With r2SCAN meta-GGA, we obtain for SnCu2BaSe4 in Ama2, orthorhombic a r2SCAN high-frequency relative permittivity of 8.56.
Calculations on BiRhDy in Pnma, orthorhombic with r2SCAN meta-GGA yield a calculated density of 11.77 g/cm3, a decomposition energy (negative if stable) of 26 meV per atom and a total density of states (TDOS) at EF of 0.47 per eV per atom.
With r2SCAN meta-GGA, we obtain for Cs2RbNiO3 in Amm2 a formation energy per atom of -1.25 eV atom⁻¹.
Calculations on dwornikite (NiSO4·H2O) with GGA-PBE yield a magnetic moment per atom of 0.00 Bohr magnetons per atom.
Calculations on La2SnS5 in Pbam with r2SCAN meta-GGA yield a calculated density of 5.07 g/cm3, a decomposition energy (negative if stable) of -12 meV per atom and a cohesive energy of 5.02 eV atom⁻¹.
With HSE06 under pressure (with r2SCAN's cells and pressures), we obtain for KNa2Ag3As2 in R-3m a HSE06 bandgap deformation potential dE_g/dlnV of 2.21 eV and a dE_g/d ln V of the lowest direct gap (HSE06) of 2.66 eV.
Calculations on VReFe2 in F-43m with r2SCAN meta-GGA yield a volume per atom of 12.8 A^3/atom.
Calculations on MnLi2O2 in Fdd2, orthorhombic with r2SCAN meta-GGA yield a magnetic moment per atom of 0.00 Bohr magnetons per atom.
With HSEsol, we obtain for Cs2PdI2Cl4 in I4/mmm a calculated smallest direct gap of 1.93 eV, a calculated band gap in the presence of spin-orbit coupling of 1.50 eV, a calculated density of 4.39 g/cm3 and a decomposition energy (negative if stable) of 3 meV per atom.
With r2SCAN meta-GGA, we obtain for Fe2Pa3 in R-3, rhombohedral a formation energy per atom of 0.06 eV atom⁻¹.
With r2SCAN meta-GGA, we obtain for Co2Y in P6/mmm, hexagonal (spin-paired calculation) a volume per atom of 16.8 A^3/atom. Measurements on Co2Y (Fd-3m) find a volume of 15.65 Å³/atom (diffraction).
With r2SCAN meta-GGA, we obtain for SnPbSe2 in R-3m, rhombohedral a calculated density of 7.07 g/cm3, a decomposition energy (negative if stable) of 28 meV per atom and a cohesive energy of 3.32 eV atom⁻¹.
With r2SCAN+U, we obtain for TiO2-B a volume per atom of 11.9 A^3/atom. As measured, TiO2 (P42/mnm) has a volume of 10.40 Å³/atom (diffraction).
With GGA-PBEsol, we obtain for Pd3Sb in Cmcm a volume per atom of 16.0 A^3/atom.
Calculations on Co7O8 in I-4m2, tetragonal with r2SCAN+U yield a volume per atom of 12.3 A^3/atom.
Calculations on SnInAgSe4 in Imma, orthorhombic with r2SCAN+rVV10 yield a magnetic moment per atom of 0.00 Bohr magnetons per atom.
Calculations on VEu2I4Br2 in C2/m, monoclinic with GGA-PBE yield a calculated density of 4.40 g/cm3, a decomposition energy (negative if stable) of 32 meV per atom and a cohesive energy of 3.28 eV atom⁻¹.
Calculations on Nb2SbN2 in I4/mmm, tetragonal with r2SCAN+rVV10 yield a volume per atom of 14.4 A^3/atom.
Calculations on NiAg4O2F in R-3m, rhombohedral with r2SCAN meta-GGA yield a formation energy per atom of -0.69 eV atom⁻¹.
Calculations on stolzite (WPbO4) with G0W0 with spin-orbit coupling yield a calculated band-gap energy of 4.68 eV. Measurements on it find a band gap of 3.9 eV (scheelite).
Calculations on NbNa3Se4 in P-42_1c, tetragonal with GGA-PBE yield a volume per atom of 26.8 A^3/atom.
With r2SCAN meta-GGA, we obtain for GdAuIn in P-62m a formation energy per atom of -0.82 eV atom⁻¹.
With GGA-PBE, we obtain for InOF in Fddd, orthorhombic a compression modulus of 135 GPa.
With rev-vdW-DF2, we obtain for Lu4O4TeSe in Cmmm a magnetic moment per atom of 0.00 Bohr magnetons per atom.